| Compound | Space group | System | expt. | Theory | Result |
|---|---|---|---|---|---|
| AgAlGeS<sub>4</sub> | P1 | - | - | TASK | onset of strong absorption (10 per μm) 3.284 eV; reflectance at 589 nm 17.21 %; refractive index at 589 nm 2.413; extinction coefficient at 589 nm 0.097; refractive index at 193 nm 2.434; extinction coefficient at 193 nm 1.001 |
| Sc<sub>2</sub>Se<sub>2</sub>Te | R3m | - | - | DFT-r2SCAN | hole mass (harmonic mean over directions) 0.486 m_e |
| MgS | F-43m | - | MgS (Fm-3m): volume 17.61 Å³/atom (diffraction) | DFT-r2SCAN | volume 22.7 Å³ per atom |
| orthorhombic iron disulfide | - | under uniaxial strain of +1.2% in the [010] direction | - | optB88-vdW | hole mass (harmonic mean over directions) 0.823 m_e |